First-principles data

2H-SnS$_{2}$ (P$\bar{3}$m1, No. 164), uniaxial strain ε = -0.8% along [11$\bar{2}$0]; rev-vdW-DF2; theoretical smallest direct gap 1.599 eV; vs measured: unstrained SnS2 (CdI2 type (C6), P-3m1): smallest direct gap = 2.88 eV (direct transition, optical absorption)
MgNaAs (R$\bar{3}$m, No. 166); HSE06; theoretical smallest direct gap 1.810 eV
Zn5S2SeTe2 (Cm), +1% biaxial strain in the (001) plane; DD-r2SCANH+SOC; theoretical smallest direct gap 2.226 eV
GaZnSbTe (R3m, No. 160); evGW0@r2SCAN; theoretical smallest direct gap 1.554 eV
InScYN$_{3}$ (P3m1, No. 156), biaxially strained by -3% in the (0001) plane; SCAN; theoretical smallest direct gap 2.138 eV
NiAs-type MgTe (P63/mmc); HSE06; theoretical smallest direct gap 2.705 eV; vs measured: MgTe (F-43m): band gap = 3.5 eV (quoted in the Experimental column of Table 1)
Ga$_{3}$AsP$_{2}$ (Cmc2$_{1}$, No. 36); HSE06; theoretical smallest direct gap 1.835 eV
magnesite (MgCO$_{3}$), under 10 GPa pressure; optPBE-vdW; theoretical smallest direct gap 5.609 eV
SiH$_{3}$Cl (Pmn2$_{1}$, No. 31); rVV10; theoretical smallest direct gap 4.843 eV
HfZn$_{2}$O$_{4}$ (Fd$\bar{3}$m, No. 227); r2SCAN; theoretical smallest direct gap 3.295 eV
B$_{2}$AsN (P$\bar{4}$m2, No. 115); B3PW91; theoretical smallest direct gap 1.235 eV
LiScTe2 (P-3m1); HSE06; theoretical smallest direct gap 2.100 eV; hole mass (harmonic mean over directions) 0.286 m_e
TiZrPt$_{2}$S$_{4}$Se$_{4}$ (C2/m, No. 12); r2SCAN+D3(BJ); theoretical smallest direct gap 0.501 eV
Pt$_{3}$TiS$_{8}$ (P$\bar{3}$m1, No. 164); HSE06+D3(BJ); theoretical smallest direct gap 0.456 eV
CdGa4P4Se (R3m); M08-HX; theoretical smallest direct gap 4.704 eV
SnCdLi$_{2}$S$_{4}$ (I$\bar{4}$2m, No. 121); HISS; theoretical smallest direct gap 3.601 eV; hole mass (harmonic mean over directions) 0.598 m_e; vs measured: SnCdLi2S4 (Pmn21): band gap = 3.26 eV (powder, diffuse reflectance)
MoMgO$_{4}$ (C2/c, No. 15); TASK; theoretical smallest direct gap 3.721 eV; vs measured: MoMgO4 (C2/m): optical gap = 4.97 eV (the energy at which the edge's Urbach tails converge, from 100 to 500 K, by optical absorption, on a single crystal)
HgAg$_{2}$SiOTe$_{3}$ (Cm, No. 8); HSE06; theoretical smallest direct gap 1.333 eV
α-N (Pa$\bar{3}$, No. 205); vdW-DF3-opt1; theoretical smallest direct gap 7.167 eV; vs measured: N2 (Pa-3): optical gap = 8.5 eV (film, 6 K, VUV absorption)
ZnLiAsO$_{4}$ (I$\bar{4}$, No. 82), lattice parameters set to LiZnPO$_{4}$ values; r2SCAN+rVV10; theoretical smallest direct gap 4.231 eV
loellingite FeAs$_{2}$, under 2 GPa pressure; HSE06 (remark: doubtful: the k-points may have missed a band edge, or a crossing of bands); theoretical smallest direct gap 1.769 eV
BeBa$_{2}$N$_{2}$ (I4/mmm, No. 139), uniaxial strain ε = +0.75% along [100]; r2SCAN; theoretical smallest direct gap 1.130 eV
LuBrI$_{2}$ (P2$_{1}$/m, No. 11), biaxially strained by +0.75% in the (010) plane; r2SCAN+D3(BJ); theoretical smallest direct gap 2.958 eV
K2Na2OSe (P4mm), -0.8% biaxial strain in the (100) plane; DD-r2SCANH; theoretical smallest direct gap 4.191 eV